crystal; symmetry; case; theory; remark; result; expt.
As2TaNbO8; Pm, No. 6; -; optB88-vdW; -; m_e* 1.60 m_e; -
FeB-type TiSi; Pnma, No. 62; -; DFT (PBE); -; lowest optical phonon frequency at Γ (imaginary shown as negative) 166.6 1/cm; -
GeSi2N4; P2_1/m, No. 11; (001) plane strained biaxially by +1.6%, remaining dimensions unchanged; GLLB-SC; -; computed E_g 4.87 eV; -
HfSnS3Se; P3m1, No. 156; uniaxial [1-100] strain of +1.2%; rev-vdW-DF2; -; mean transverse strain ε_trans -0.277 %; -
Hg2PCl; P3m1, No. 156; cell parameters taken from Cd2PCl; DFT-LDA; -; density of states N(E) averaged over approximately E_F ± 0.2 eV 0.146 states/eV per atom; -
TaVCN; P31m, No. 157; -; DFT (PBEsol); -; density of states N(E) averaged over approximately E_F ± 0.4 eV 0.606 states/eV per atom; -
GeZr2O6; C2, No. 5; -; DFT (PBE); -; m_e* 0.70 m_e; -
Hg2PBr; R3m; -; SevenNet-l3i5 (machine-learned potential); -; bulk modulus B_0 11 GPa; -
Zn3S2Se; I-4m2, No. 119; -; DFT (PBEsol); -; computed minimum direct band gap 1.703 eV; -
SnZr3O8; Amm2, No. 38; cell parameters taken from CeZr3O8; rev-vdW-DF2; doubtful; reciprocal of the direction-averaged inverse hole effective mass 1.920 m_e; -
NiAl; P-6m2; -; DFT (PBE); -; volume per atom 12.6 Å3/atom; NiAl (Pm-3m): volume 11.96 Å³/atom (diffraction)
Mg2Bi; P6/mmm, No. 191; -; DFT (PBE); -; lowest optical phonon frequency at Γ (imaginary shown as negative) -100.9 1/cm; -